First-principles data

- rhombohedral MnSe (space group R-3m): PET-OMat-S (machine-learned potential) average volume per atom 20 Å3/atom; vs measured: MnSe (P63mc): volume 24.70 Å³/atom (diffraction)
- HfZrMo2N4 (space group P-6m2), -1% biaxial strain in the (0001) plane: PBE average volume per atom 11 Å3/atom
- rhombohedral PbZnS2 (space group R-3m): PBE average volume per atom 21 Å3/atom
- monoclinic HfO2 (space group P21/c): optB88-vdW average volume per atom 11 Å3/atom; vs measured: volume 11.53 Å³/atom (diffraction)
- trigonal Li2FeP2Se6 (space group P312): PET-OMat-S (machine-learned potential) average volume per atom 22 Å3/atom
- ZrCrN2 (space group P4/mmm), +0.75% biaxial strain in the (001) plane: PET-OMat-S (machine-learned potential) average volume per atom 11 Å3/atom
- cubic NaBaCeSbO6 (space group F-43m), ε_[111] = -1%, uniaxial: SevenNet-l3i5+D3(BJ) (machine-learned potential) average volume per atom 15 Å3/atom
- AlAs: PBE average volume per atom 24 Å3/atom; vs measured: volume 22.67 Å³/atom (diffraction)
- tetragonal SnSi3 (space group P-4m2): PBE average volume per atom 24 Å3/atom
- BaSrTi2O6 (space group Imm2), +1.5% biaxial strain in the (001) plane: MACE-MPA-0 (machine-learned potential) average volume per atom 13 Å3/atom
- γ′-WCo3: PET-OMat-S (machine-learned potential) average volume per atom 12 Å3/atom; vs measured: WCo3 (P63/mmc): volume 11.69 Å³/atom (diffraction)
- Ruddlesden-Popper Sr2ZrO4 (space group I4/mmm): PBEsol average volume per atom 15 Å3/atom